We ran r2SCAN meta-GGA on orthorhombic SrPbHf₂O₆ (space group Imm2) (biaxially strained by +1.5% in the (100) plane) and found that its median ħω of optical transitions is 7.448 eV, its E(ε) − E(0) is 6.290 meV per atom and its half-trace of the in-plane stress tensor (compression negative) is 4.907 GPa.
We ran vdW-DF3-opt1 on hexagonal Ga₂AlBN₄ (space group P6̄m2) and found that its average electron effective mass is 0.33 m₀.
We ran GGA-PBEsol on dolomite CaMgC₂O₆ (space group R3̄) (+1.6% [112̄0] uniaxial strain) and found that its average volume per atom is 10.7 Å^3/atom. In experiments on unstrained CaMgC2O6 (R-3), the volume is 10.72 Å³/atom (diffraction).
When tetragonal Si₂ZrGeO₈ (space group I4̄2m) is calculated with MACE-MPA-0 (machine-learned potential), the average volume per atom is 10.3 Å^3/atom.
When rhombohedral Cs₂Rb₂HgSb₂ (space group R3̄m) is calculated with r2SCAN meta-GGA, the C13 is 6.38 GPa, the C33 is 28.87 GPa, the C44 is 1.98 GPa, the ν (Hill average) is 0.339, the isotropic aggregate VP is 2.066 km s⁻¹ and the aggregate shear-wave velocity VS is 1.019 km s⁻¹.
When trigonal MoReGaC (space group P3̄m1) is calculated with DFT-LDA (remark: doubtful: it includes the strain energy of another functional's geometry), the enthalpy of formation is 0.07 eV per atom.
When monoclinic Y₂ScAlO₆ (space group C2/m) is calculated with r2SCAN meta-GGA, the enthalpy of formation is -3.69 eV per atom.
We ran GGA-PBEsol on 2H-strontium nickelate and found that its calculated min. direct gap is 1.254 eV.
When orthorhombic TaPtTe₅ (space group Cmcm) (biaxially strained by -3% in the (010) plane) is calculated with DFT-LDA, the mean density of states in a window of roughly ±0.4 eV centred on EF is 0.294 states/eV per atom.
We ran revM06 on tetragonal ordered Zr₀.₇₅Ti₀.₂₅O₂ (space group I4̄2m) and found that its calculated min. direct gap is 7.434 eV.
When monoclinic TlAsP₂S₆ (space group P2₁) is calculated with MACE-MPA-0 (machine-learned potential), the enthalpy of formation is -0.27 eV per atom.
We ran r2SCAN meta-GGA on rhombohedral Y₈Te₃ (space group R3̄m) (under 2 GPa pressure) and found that its volume change is -4.058 %.
When Hf2Zr2SSe7 (space group P3m1) (+1.5% biaxial strain in the (0001) plane) is calculated with rev-vdW-DF2, the E(ε) − E(0) is 4.487 meV per atom and the half-trace of the in-plane stress tensor (compression negative) is 1.956 GPa.
When triclinic C₆H₁₂Se₂ (space group P1̄) (under 2 GPa pressure) is calculated with TASK (remark: doubtful), the directional harmonic mean hole mass ⟨1/mh*⟩⁻¹ is 3.630 m₀.
When monoclinic La₂Pd₄Pt₂Al (space group C2/m) (+1.2% [001] uniaxial strain) is calculated with r2SCAN meta-GGA, the average volume per atom is 19.1 Å^3/atom.
When tetragonal CuIn₄AlTe₈ (space group P4̄2m) is calculated with evGW0@r2SCAN, the calculated E_gap is 0.89 eV.
We ran HSE06 hybrid DFT on triclinic Be₂AlGaSi₂As₆ (space group P1) and found that its calculated min. direct gap is 1.990 eV and its directional harmonic mean hole mass ⟨1/mh*⟩⁻¹ is 0.283 m₀.
When tetragonal AgAlSiO₄ (space group I4̄) is calculated with GGA-PBEsol (remark: doubtful), the directional harmonic mean hole mass ⟨1/mh*⟩⁻¹ is 4.256 m₀.
We ran B1WC on orthorhombic dipotassium peroxide (space group Cmce) (-1.5% [100] uniaxial strain) (remark: doubtful: the k-points may have missed a band edge, or a crossing of bands) and found that its calculated min. direct gap is 4.132 eV.
We ran MACE-MPA-0 (machine-learned potential) on rhombohedral In₆GaP₂Sb₅ (space group R3m) and found that its C44 is 15.66 GPa, its ν (Hill average) is 0.318, its empirically estimated Vickers hardness is 2.815 GPa, its isotropic aggregate VP is 3.657 km s⁻¹, its aggregate shear-wave velocity VS is 1.889 km s⁻¹ and its Debye temperature from elastic wave velocities is 197.4 K.
We ran GGA-PBEsol on tetragonal BiGaO₂S (space group P4mm) and found that its directional harmonic mean hole mass ⟨1/mh*⟩⁻¹ is 0.689 m₀, its arithmetic mean of the Voigt and Reuss shear moduli is 44.53 GPa, its VRH-averaged elastic modulus E is 117.2 GPa, its C11 is 180.8 GPa and its C12 is 121.2 GPa.
When orthorhombic MgVGaO₄ (space group Imma) is calculated with r2SCAN meta-GGA, the lattice parameter along the a axis is 5.819 Å, the unit cell dimension b is 5.881 Å, the c-axis length is 8.400 Å, the theoretical density is 4.829 g/cm³ and the ⟨dNN⟩ is 1.915 Å.
We ran PET-OMat-S+D3(BJ) (machine-learned potential) on orthorhombic ZrSnTe₄ (space group Cmc2₁) (+0.75% [010] uniaxial strain) and found that its average volume per atom is 30.4 Å^3/atom.
We ran r2SCAN meta-GGA on Cs2Zn3Cd5P2As4 (space group Fmm2) and found that its average volume per atom is 25.7 Å^3/atom.
We ran GGA-PBEsol on tetragonal titanium tritelluride (space group P4/mmm) ((110) biaxial strain, ε∥ = +2%, ε⊥ = 0) (remark: doubtful) and found that its E(ε) − E(0) is 9.966 meV per atom.
When orthorhombic palladium disulfide (space group Pnnm) is calculated with TM, the average volume per atom is 17.5 Å^3/atom. Experimentally, PdS2 (Pbca) has a volume of 18.99 Å³/atom (diffraction).
When orthorhombic ordered Ba₀.₇₅Ca₀.₂₅O (space group Cmmm) is calculated with HSE06 hybrid DFT, the theoretical density is 5.541 g/cm³, the ⟨dNN⟩ is 2.618 Å, the lattice parameter along the a axis is 7.602 Å, the unit cell dimension b is 10.71 Å, the c-axis length is 3.800 Å and the ⟨d⟩ from the Ca site to its 6 NNs is 2.587 Å.
We ran DFT-LDA on hexagonal lanthanum yttriate (space group P6̄m2) (biaxially strained by +1.6% in the (0001) plane) and found that its directional harmonic mean hole mass ⟨1/mh*⟩⁻¹ is 1.558 m₀, its E(ε) − E(0) is 6.421 meV per atom and its half-trace of the in-plane stress tensor (compression negative) is 3.358 GPa.
We ran GGA-PBEsol on triclinic Cr₃NiP₄ (space group P1̄) (remark: not the ground state) and found that its magnetization M is 0.23 μ_B/atom.
When Ti5WFe4 (space group P4/mmm) (at 4 GPa) is calculated with mTASK, the mean density of states in a window of roughly ±0.2 eV centred on EF is 0.341 states/eV per atom.
When Au5In2Sb2 (space group P-3m1) is calculated with MS-B86bl, the calculated E_gap is 0.00 eV.
We ran SOGGA on Fe2PtAl3 (space group P4/mmm) (+2% uniaxial strain along [100], other dimensions held) and found that its magnetization M is 0.10 μ_B/atom.